formula  space group  system  functional  remark  result  measured
Ru₂Si₂Y  I4/mmm, no. 139  -  PET-OMat-S (machine-learned potential)  -  lowest optical-branch frequency at the BZ center (negative for an imaginary mode) 135.5 1/cm  -
cubic O₃PbTi  -  -  revPBE  -  atomic volume 13 Å3/atom  O3PbTi (P4mm): volume 12.68 Å³/atom (298 K, diffraction)
GaInO₃  R3̄, no. 148  -  DFT (LDA)  -  calculated band gap Eg 1.7 eV  GaInO3 (β-Ga2O3 type, C2/m): band gap 3.3 eV (approximate)
BiFe₂LaO₆  P4/mmm, no. 123  -  DFT-r2SCAN  doubtful: it includes the strain energy of another functional's geometry  formation energy -2.0 eV per atom  -
Co₈Nb₂TaTi  P3m1, no. 156  -  SevenNet-0 (machine-learned potential)  -  lowest optical-branch frequency at the BZ center (negative for an imaginary mode) 55.11 1/cm  -
GeSi2O6  C222  -0.75% uniaxial strain along [001]  DFT-PBEsol  -  energy relative to the unstrained structure 0.206 meV atom⁻¹; axial stress under uniaxial loading (tensile positive) -0.578 GPa  -
Fe₅Pt  P3̄m1, no. 164  -  DFT-PBE  -  density 10.23 g/cm^3; average nearest-neighbor distance 2.541 Å; cell parameter a 2.683 Å; c 12.34 Å; average distance from the Pt site to its 12 nearest neighbors 2.690 Å  -
AsIn₂P  P4̄m2, no. 115  +1.2% biaxial strain in the (001) plane  PET-OMAD-S (machine-learned potential)  -  energy relative to the unstrained structure 1.759 meV atom⁻¹; mean in-plane stress (negative in compression) 0.876 GPa  -
NiRu₂Si₆  I4/mmm, no. 139  -  DFT-r2SCAN  -  formation energy -0.3 eV per atom  -
Pb₆S₅Se  P3̄m1, no. 164  +2.4% biaxial strain in the (0001) plane  DFT-PBE  -  atomic volume 28 Å3/atom  -
L10 AuCu  P4/mmm, no. 123  at 3 GPa  WC  -  electronic density of states near the Fermi level (within about 0.2 eV) 0.305 states/eV per atom  -
Pb2SnTiO6  Pmm2  -  MACE-MPA-0 (machine-learned potential)  without LO-TO splitting  highest Γ-point phonon frequency 763 1/cm  -
Co₈Ge₅Si₃  R3, no. 146  +6.75% shear strain between [0001] and [1-100]  SevenNet-0 (machine-learned potential)  -  energy relative to the unstrained structure 9.284 meV atom⁻¹; shear stress 3.695 GPa  -
AlGa₂P₃  P3m1, no. 156  +3.6% shear strain between [11-20] and [1-100]  DFT-PBE  -  average nearest-neighbor distance 2.369 Å; shortest Al nearest-neighbour distance 2.367 Å; maximum first-shell bond length around aluminum 2.395 Å  -
BMgNaO₃  C2/c, no. 15  -  DFT-r2SCAN  -  CBM effective mass 0.47 m₀  -
Br₄CaCd  P2/m, no. 10  +1.5% uniaxial strain along [001]  GLLB-SC  -  calculated minimum vertical band gap 5.063 eV  -
GeSi2C2Sn  Imm2  -  DFT-r2SCAN  -  electronic density of states near the Fermi level (within about 0.2 eV) 0.247 states/eV per atom  -
Pd2In2Bi  P3m1  on the lattice of Ni2In2Bi  DFT-PBE  -  calculated band gap Eg 0.0 eV  -
CoAu3AgCd3  P4mm  -  DFT-PBE  -  atomic volume 18 Å3/atom  -
C₂Ge₂Si₃Sn  Cm, no. 8  -  DFT-PBE  -  atomic volume 17 Å3/atom  -
HfO₆Sr₂Zr  P4/mbm, no. 127  -  DFT (LDA)  -  CBM effective mass 0.65 m₀  -
Sc3Al2InN6  P1  P1 order  PBE0  doubtful: it includes the strain energy of another functional's geometry  total energy with respect to the Cm-ordered phase -3.793 meV atom⁻¹  -
I₂KNa  R3̄m, no. 166  -3% biaxial strain in the (0001) plane  DFT-PBEsol  without LO-TO splitting  highest Γ-point phonon frequency 160 1/cm  -
corundum-type In₂O₃  R3̄c, no. 167  -  SevenNet-0 (machine-learned potential)  -  atomic volume 13 Å3/atom  volume 12.61 Å³/atom (diffraction)
CoMn  P4/mmm, no. 123  -2% biaxial strain in the (110) plane  LDA (VWN)  doubtful: it includes the strain energy of another functional's geometry  energy relative to the unstrained structure 1.688 meV atom⁻¹  -
BaSnO2S  P4/mmm  -  MACE-MPA-0 (machine-learned potential)  -  K0 72 GPa  -
Cd2AsCl  P3m1  -2.4% biaxial strain in the (0001) plane  CHGNet 0.3.0 (machine-learned potential)  -  lowest optical-branch frequency at the BZ center (negative for an imaginary mode) 18.47 1/cm  -
zinc-blende CdTe  -  -  DFT-r2SCAN  -  formation energy -0.6 eV per atom  formation enthalpy -99.6 kJ/mol (298 K)
AlB₃N₄  P6̄m2, no. 187  -  MACE-MPA-0 (machine-learned potential)  doubtful: it includes the strain energy of another functional's geometry  formation energy -0.6 eV per atom  -
NbCo  Pm-3m  -  DFT-PBEsol  -  K0 207 GPa  -
Co₇Fe  Cmm2, no. 35  +2% uniaxial strain along [010]  DFT-PBE  -  net magnetization 1.7 μB per atom  -
SrCaTiSnO6  I-4  -1.5% biaxial strain in the (100) plane  DFT-PBEsol  -  calculated band gap Eg 2.9 eV  -